Simulation summary

When Ag₃YB (space group #221) (on the lattice of YRh3B) is calculated with DFT (PBEsol), the bulk modulus is 259 GPa.
When rock-salt InN (space group #225) is calculated with GFN1-xTB (tight binding), the bulk modulus is 126 GPa. In experiments on it, the bulk modulus is 170 GPa (rocksalt).
When Th (space group Fm-3m) (started as fcc) is calculated with SevenNet-l3i5 (machine-learned potential), the bulk modulus is 57 GPa. As measured, it has a bulk modulus of 57.8 GPa (single crystal, 200 K, from single-crystal elastic constants).
When Mo₃WN₄ (space group #187) is calculated with PET-OMAD-S (machine-learned potential), the bulk modulus is 349 GPa.
We ran MACE-MPA-0 (machine-learned potential) on TaB₂ (space group #194) and found that its bulk modulus is 338 GPa. Experiment gives TaB2 (AlB2-type hexagonal, P6/mmm) a bulk modulus of 336.3 GPa (powder, equation of state from high-pressure X-ray diffraction).
We ran MACE-MPA-0 (machine-learned potential) on Pt₂Co₃Fe₅ (space group #123) and found that its bulk modulus is 201 GPa.
When Li₆O₂ClBr (space group #123) is calculated with DFT (PBEsol), the bulk modulus is 54 GPa.
When wurtzite BeTe is calculated with PET-OMAD-S (machine-learned potential), the bulk modulus is 59 GPa. Experimentally, BeTe (F-43m) has a bulk modulus of 66.8 GPa.
When AlGaNP (space group #160) is calculated with DFT (LDA), the bulk modulus is 115 GPa.
We ran rev-vdW-DF2 on AuBr (space group #138) and found that its bulk modulus is 18 GPa.
When Au7Cu3 (space group C2) is calculated with EAM (force field), the bulk modulus is 203 GPa.
We ran SevenNet-l3i5 (machine-learned potential) on Ni₂PtCo (space group #47) and found that its bulk modulus is 229 GPa.
When WNbSi4 (space group Cmmm) is calculated with PET-OMAD-S (machine-learned potential), the bulk modulus is 187 GPa.
We ran PET-OMat-S (machine-learned potential) on PtCo₂Si₆ (space group #164) and found that its bulk modulus is 146 GPa.
We ran PBE+D3(BJ) on Ga₄TeSeS₂ (space group #156) and found that its bulk modulus is 32 GPa.
We ran PET-OMat-S (machine-learned potential) on Ta₅TiC₆ (space group #164) and found that its bulk modulus is 304 GPa.
When AlScIn₂N₄ (space group #8) is calculated with DFT (PBE), the bulk modulus is 140 GPa.
When rock-salt TaN is calculated with PET-MAD-S 1.6 (machine-learned potential), the bulk modulus is 291 GPa. As measured, TaN (P-6m2) has a bulk modulus of 351 GPa (powder, in situ high-pressure X-ray diffraction).
We ran DFT (r2SCAN) on cubic RuTe₂ and found that its bulk modulus is 120 GPa.
We ran PET-OMat-S+D3(BJ) (machine-learned potential) on ZnLu₂S₄ (space group #227) (on the lattice of Lu2CdS4) and found that its bulk modulus is 51 GPa.
When NiP2O6 (space group P-31m) is calculated with SevenNet-0 (machine-learned potential) (remark: not the ground state), the bulk modulus is 176 GPa.
We ran MACE-MPA-0+D3(BJ) (machine-learned potential) on ZrBi₂PbO₆ (space group #146) and found that its bulk modulus is 75 GPa.
When rutile-type WO₂ is calculated with DFT (r2SCAN), the bulk modulus is 317 GPa.
When rock-salt HfC (space group #225) is calculated with PET-OMat-S (machine-learned potential), the bulk modulus is 233 GPa. When HfC (Fm-3m) is measured, the bulk modulus is 242 GPa (B1 NaCl, 298 K).
We ran SevenNet-l3i5 (machine-learned potential) on BaSnZr2O6 (space group Pmm2) and found that its bulk modulus is 112 GPa.
When Al₂PAs (space group #156) is calculated with PET-OMat-S (machine-learned potential), the bulk modulus is 74 GPa.
When Ti2Fe4GeC (space group R-3m) is calculated with PET-OMat-S (machine-learned potential), the bulk modulus is 215 GPa.
When In4Ga2P3Sb3 (space group Cm) is calculated with MACE-MPA-0+D3(BJ) (machine-learned potential), the bulk modulus is 57 GPa.
When Zr₂CaBaO₆ (space group #225) is calculated with MACE-MPA-0 (machine-learned potential), the bulk modulus is 156 GPa.
We ran DFT (PBE) on Zn2HfSnO6 (space group R3) and found that its bulk modulus is 123 GPa.
When RbO3Cl (space group R3m) is calculated with DFT (LDA), the bulk modulus is 28 GPa.
We ran DFT (PBEsol) on Ca₂RbCsI₆ (space group #123) (on the lattice of CsRbPb2I6) and found that its bulk modulus is 11 GPa.